1. trigonal BaCoFeO$_6$ [P312], under 1.5 GPa: PBEsol+SOC largest local spin magnetic moment μ$_{spin}$ 2.028 Bohr magnetons, largest magnitude of the atomic orbital moment μ$_L$ 0.017 Bohr magnetons
2. orthorhombic GePb$_2$SiSr$_2$ [Imma]: PBEsol cell volume per atom 29.4 Å^3/atom
3. rhombohedral BeCd$_3$Se$_3$Te [R3m]: r2SCAN heat of formation -0.68 eV per atom
4. orthorhombic O$_4$TiZr [Pmmm], uniaxial ε_[010] = +2.4%, ε$_⊥$ = 0: LDA m$_h$* (harmonic average over directions) 2.429 m0
5. tetragonal IrMn$_8$ [I4/mmm], in the unit cell of IrNi$_8$: SevenNet-l3i5 (machine-learned potential) elastic modulus C$_{44}$ 170.6 GPa, Poisson's ratio from the Hill-averaged bulk and shear moduli 0.382, polycrystalline P-wave velocity 6.601 km/s, polycrystalline transverse sound velocity 2.885 km/s, Θ$_D$ (elastic) 433.1 K
6. hexagonal Cu$_6$PbPt [P$\bar{6}$m2]: PET-OMat-S (machine-learned potential) lowest q = 0 optical phonon frequency ν$_{opt}$ (minus sign if imaginary) 33.12 cm-1
7. rhombohedral CdO$_6$PtSr$_3$ [R$\bar{3}$c]: GW (G0W0 from r2SCAN) calculated E$_{gap}$ 3.54 eV
8. tetragonal CSe$_2$ [P4$_2$/mnm], shear strain of +0.75% between the [110] and [001] directions: r2SCAN+D3(BJ) (remark: doubtful) m$_h$* (harmonic average over directions) 1.185 m0
9. tetragonal BaO$_4$W, shear strain of +4.5% between the [001] and [110] directions: HSE06+BSE electron–hole binding energy of the lowest direct excitonic state 2.067 eV, optical gap (lowest bright exciton) 4.645 eV, refractive index at λ = 589 nm from the Bethe–Salpeter equation 1.920; vs observed: unstrained BaO4W (I41/a): refractive index 1.84
10. Nb3Si5C8 [P3m1], at 2 GPa: HSE06 density of states within about 0.4 eV of the Fermi energy 0.250 states/eV per atom
11. tetragonal CoFe$_5$Rh$_2$ [P4$_2$/mmc]: PBEsol heat of formation 0.01 eV per atom
12. monoclinic Cl$_2$OSSr$_2$ [C2]: r2SCAN+D3(BJ) calculated minimum vertical band gap 2.774 eV